Simulation summary

Formula & Symmetry & Case & Functional & Result & expt. \\
\hline
ZrWO4 & Pc & - & PBEsol & atomic volume 10.9 Å³/atom & - \\
cubic potassium tantalate & - & +1.2% [001]/[110] shear strain & HSEsol & calculated energy gap 3.52 eV & unstrained KTaO3 (perovskite, Pm-3m): band gap 3.5 eV (approximate) \\
Zr2Cu2GeSiAs2 & P-4m2 & - & r²SCAN+D3(BJ) & atomic volume 16.1 Å³/atom & - \\
TaAu5 & P4/mmm & - & HSE06 & ΔEf -0.03 eV per atom & - \\
PtAu4 & I4/m & biaxial ε∥ = -1.5%, (100) plane & PET-OMAD-S (machine-learned potential) & lowest optical phonon frequency at Γ (imaginary shown as negative) 83.18 cm^-1 & - \\
Ni6GaAs & P4/mmm & - & N12 & atomic volume 11.0 Å³/atom & - \\
C6H4ClNO2 & P1 & under an applied pressure of 4 GPa & r²SCAN+D3(BJ) & atomic volume 9.2 Å³/atom & C6H4ClNO2 (P1) at ambient pressure: volume 11.08 Å³/atom (90 K, diffraction) \\
Sn3Si2Ge & Cm & - & HISS & atomic volume 27.0 Å³/atom & - \\
TiPtSi & P-62m & - & HSEsol & calculated energy gap 0.00 eV & - \\
Sc5Co4Ni & P4/mmm & [100] axis strained uniaxially by +1.6% & HISS & atomic volume 17.0 Å³/atom & - \\
TiSiC2 & P-4m2 & [100] axis strained uniaxially by +2.4% & HSE06 & calculated minimum direct band gap 1.764 eV & - \\
Sr2AuAs & R3m & - & r2SCAN & ΔEf -1.04 eV per atom & - \\
ZnInAlS4 & I-4 & +3% biaxial strain in the (100) plane & DD-RSH-CAM & calculated minimum direct band gap 3.767 eV & - \\
MgCd2HgTe4 & P2/m & - & r2SCAN & atomic volume 28.2 Å³/atom & - \\
silica (SiO2) & C2 & [100] axis strained uniaxially by -0.75% & r²SCAN+D4 & average ε∞ 1.978; direction-averaged n(0) 1.406 & unstrained SiO2 (amorphous): refractive index 1.458 (visible); unstrained SiO2 (phase not stated): electronic permittivity 2.3 (from n squared) \\
ZnAlAsSe & R3m & - & BEEF-vdW & harmonic mean of the directional hole effective masses 0.239 m0; isotropic shear modulus μ (Hill approximation) 33.17 GPa; Young's modulus E in the Hill approximation 83.89 GPa; elastic stiffness coefficient c11 109.6 GPa; elastic stiffness coefficient c12 36.88 GPa & - \\
HfSi2GeO8 & Cmm2 & under an applied pressure of 4.5 GPa & optB88-vdW & calculated minimum direct band gap 2.579 eV & - \\
GaAl5 & P-3m1 & - & HSE12 & calculated energy gap 0.00 eV & - \\
AuPS2 & Pm & - & rev-vdW-DF2 & ΔEf -0.16 eV per atom & - \\
CdAl4As4S & R3m & +0.5% biaxial strain in the (10-10) plane & PBEsol & cell parameter a 4.018 angstrom; length of lattice vector c 49.72 angstrom; ρ_calc 3.940 g/cm³; average nearest-neighbor distance ⟨dNN⟩ 2.432 angstrom; shortest Cd–X distance (X in the first shell) 2.557 angstrom; longest Cd–neighbour distance in the first coordination sphere 2.576 angstrom & - \\
gamma-GaSe & R3m & -2% uniaxial strain along [1-100] & HSE06+D3 & atomic volume 24.8 Å³/atom & unstrained GaSe (P63/mmc): volume 24.24 Å³/atom (diffraction) \\
Si7C & P-4m2 & - & rMS-RPBEl & N(E) within ~0.2 eV of EF 0.028 states/eV per atom & - \\
TiIrGe & P-6m2 & +0.75% uniaxial strain along [0001] & r²SCAN+SOC & calculated energy gap 0.00 eV & unstrained TiIrGe (Pnma): band gap 0 eV (a metal, no gap) \\
V5RhZn2 & P-4m2 & - & HSE06 & N(E) within ~0.2 eV of EF 0.704 states/eV per atom & - \\